Crystal; Symmetry; Case; measured; Theory; Remark; Result
Co3Ni; P63/mmc; at 8 GPa; -; PBEsol; -; "N(E) within ~0.2 eV of EF 0.661 states/eV per atom; spin polarisation of the electronic states near the Fermi level -51.98 %; largest single-site spin moment (m_max) 1.593 Bohr magnetons; enthalpy with the P-6m2 phase taken as zero -20.36 meV per atom"
Mn4O9P2; Pnma, #62; -; -; r²SCAN; -; lowest Γ-point phonon frequency excluding acoustic modes (imaginary reported as negative) 48.27 cm⁻¹
Tb3ZrAs4; Cmmm; -; -; PBEsol; -; volume per atom 22.5 A^3/atom
As2GeZn; Fdd2, #43; -; As2GeZn (I-42d): volume 22.40 Å³/atom (diffraction); r²SCAN; -; volume per atom 22.5 A^3/atom
LaP2Pt2Sr; P-3m1, #164; +1% biaxial strain in the (0001) plane; -; HSEsol; -; computed bandgap energy 0.00 eV
Ti2Al2C3; C2/m; +4.5% shear strain between [001] and [010]; -; PBEsol; -; "N(E) within ~0.2 eV of EF 0.365 states/eV per atom; energy relative to the unstrained structure 6.860 meV per atom; shearing stress 4.362 GPa"
C7Ta6Zr; C2/m, #12; +3% biaxial strain in the (001) plane; -; LDA; -; N(E) within ~0.4 eV of EF 0.323 states/eV per atom
TlGaF6; R-3; +3% biaxial strain in the (0001) plane, other dimensions held; -; G0W0+BSE; -; "exciton binding energy (lowest direct state) 1.065 eV; optical gap (lowest bright exciton) 5.891 eV; n at 589 nm including e–h interaction 1.544"
GeNi7; P-6m2, #187; +3.6% biaxial strain in the (0001) plane, other dimensions held; -; PBEsol+DMFT; -; "maximum dynamically screened moment of a d shell in the paramagnetic state 0.370 Bohr magnetons; largest instantaneous d-electron local moment 1.046 Bohr magnetons; quasiparticle mass enhancement 2.145"
Gd2S3-type O3Y2; -; -0.8% biaxial strain in the (001) plane; unstrained O3Y2 (Ia-3): volume 14.90 Å³/atom (295 K, diffraction); PBEsol; -; volume per atom 12.4 A^3/atom
In2O2S3Sr2; C2/m, #12; -; -; r²SCAN; -; effective mass of electrons 0.27 m_0
VWTiHf2N5; Imm2; -; -; r²SCAN; -; N(E) within ~0.2 eV of EF 0.442 states/eV per atom
Al4Mn3; I4/mmm, #139; -; -; r²SCAN; -; "N(E) within ~0.2 eV of EF 0.437 states/eV per atom; spin polarisation of the electronic states near the Fermi level -24.45 %; largest single-site spin moment (m_max) 3.444 Bohr magnetons"
CuO3Ti; P-1, #2; -; -; sX-LDA; -; total magnetic moment per atom 0.00 Bohr magnetons per atom
AlAsIn2N4; Pm, #6; -; -; r²SCAN; -; volume per atom 14.1 A^3/atom
O3Sr2Zn; P-3m1, #164; -; -; LDA; -; computed Eg (direct) 2.848 eV
Cr2TiW2N5; P-6m2; P-6m2 order with 10% unlike pairs; -; r²SCAN; -; "N(E) within ~0.4 eV of EF 0.483 states/eV per atom; spin polarisation of the electronic states near the Fermi level 63.81 %; largest single-site spin moment (m_max) 1.835 Bohr magnetons"
Al5Rh2Ti; Cm, #8; +1.6% uniaxial strain along [001]; -; r2SCAN+D3(BJ); -; "N(E) within ~0.2 eV of EF 0.482 states/eV per atom; energy relative to the unstrained structure 2.007 meV per atom; uniaxial stress (tension positive) 2.697 GPa"
Ba2La2ZnW2O12; R-3; -; -; WC; doubtful: it includes the strain energy of another functional's geometry; E_form -2.78 eV/atom
Li4S4Sn; I-42m, #121; -; -; PET-OMAD-S (machine-learned potential); without LO-TO splitting; highest optical phonon frequency at Γ 392 cm⁻¹
ordered VS0.5Se1.5; Pmm2, #25; -; -; r2SCAN+D3(BJ); -; E_form -0.90 eV/atom
Ge2Hf3; P4/mbm, #127; +6.75% shear strain between [001] and [110]; -; PET-OMAD-S (machine-learned potential); -; "energy relative to the unstrained structure 24.12 meV per atom; shearing stress 6.225 GPa"
U2Co3Si; P63/mmc; +3.6% biaxial strain in the (0001) plane; -; HSEsol; -; total magnetic moment per atom 0.45 Bohr magnetons per atom
Sr2TcO4; I4/mmm; -; a = 3.902, c = 12.72 Å (X-ray powder diffraction); r²SCAN; -; "a 3.850 Å; unit cell dimension c 12.95 Å; mass per unit volume 5.835 g/cm³; mean distance to the closest neighbouring atom 2.124 Å"